{"formula": "Fe2NiPb", "sg": "No. 216", "xc": "DFT-HSE06", "V/N [A^3/atom]": 14.6}
{"formula": "Fe2AuC", "sg": "No. 12", "xc": "DFT-r2SCAN", "V/N [A^3/atom]": 11.5}
{"formula": "Zn6SeSTe4", "sg": "I222", "case": "-2.4% biaxial strain in the (010) plane", "xc": "DFT-r2SCAN", "V/N [A^3/atom]": 22.9}
{"formula": "Sc2Hf2O5Se2", "sg": "No. 139", "xc": "r2SCAN+D3(BJ)", "V/N [A^3/atom]": 15.9}
{"formula": "AlN", "sg": "Fm-3m", "case": "-3% biaxial strain in the (110) plane", "xc": "DFT-r2SCAN", "V/N [A^3/atom]": 7.8, "experimental value": "unstrained AlN (P63mc): volume 10.43 Å³/atom (diffraction)"}
{"formula": "IrOCl", "sg": "No. 156", "xc": "r2SCAN+D3(BJ)", "V/N [A^3/atom]": 14.4}
{"formula": "TiTa2Mn3", "sg": "No. 123", "xc": "PET-OMat-S (machine-learned potential)", "V/N [A^3/atom]": 14.0}
{"formula": "V3W", "sg": "No. 123", "xc": "SevenNet-l3i5 (machine-learned potential)", "V/N [A^3/atom]": 14.1}
{"formula": "AuAl", "sg": "No. 129", "xc": "r2SCAN+SOC", "V/N [A^3/atom]": 16.6}
{"formula": "ScBiS3", "sg": "No. 161", "case": "-0.8% uniaxial strain parallel to [1-100]", "xc": "PET-OMAD-S (machine-learned potential)", "V/N [A^3/atom]": 23.3}
{"formula": "aluminium (Al)", "sg": "No. 166", "xc": "PET-OMAD-S (machine-learned potential)", "V/N [A^3/atom]": 23.1, "experimental value": "Al (Fm-3m): volume 16.60 Å³/atom (diffraction)"}
{"formula": "LaTaNbRu3", "sg": "No. 139", "xc": "DFT-r2SCAN", "V/N [A^3/atom]": 18.0}